Compound & Space group & System & Theory & Remark & Result & experiment \\
\hline
B3PAsSb & P3m1 & - & DFT-PBE & - & elastic constant C13 37.53 GPa; elastic constant C33 313.4 GPa; elastic constant C44 101.5 GPa; Poisson's ratio (Hill average) 0.155; Vickers hardness (empirical estimate) 16.87 GPa; longitudinal speed of sound in a polycrystal 7.466 km/s & - \\
tantalum lead sulfide TaPbS$_{2}$ & P6$_{3}$/mmc & - & TPSS & doubtful & density of states within about 0.2 eV of the Fermi level 0.359 states/eV per atom & - \\
1T-TiSe$_{2}$ & P$\bar{3}$m1 & -1.2% (0001) biaxial strain & DFT (LDA) & - & volume 19.8 Å³ per atom & unstrained TiSe2 (P-3m1): volume 21.60 Å³/atom (diffraction) \\
rubidium lithium tantalum oxide RbLiTa$_{2}$O$_{6}$ & Amm2 & - & HSE06@PBE & - & theoretical smallest direct gap 4.669 eV & - \\